Calculated properties

| Formula | Symmetry | System | Method | Remark | Calculated energy gap [eV] | experiment |
|---|---|---|---|---|---|---|
| Mg₂Hg₂ZnS₅ | R3m | -2.25% (112̄0) biaxial strain, out-of-plane dimension fixed | HSE06 | - | 1.55 | - |
| γ′-TiCo₃ | - | +2.4% (110) biaxial strain, out-of-plane dimension fixed | r2SCAN | doubtful | 0.00 | - |
| Ta2GaC MAX phase | P63/mmc | - | HSEsol | - | 0.00 | - |
| barium disulfide (BaS₂) | Immm | +3.6% isotropic strain within the (010) plane | AM05 | - | 0.93 | BaS2 (C2/c): band gap 2.72 eV (nanostructure, diffuse reflectance) |
| HfMoZrCN₂ | Cmcm | at a pressure of 16 GPa | r2SCAN | - | 0.00 | - |
| RbC | P6̄2m | - | r2SCAN | - | 3.80 | - |
| ZnZr3 | P63/mmc | on the lattice of MgZr3 | LDA | - | 0.00 | - |
| ScInSe₂ | P6₃/mmc | -2% isotropic strain within the (0001) plane | GW (G0W0@HSE06) | - | 0.51 | - |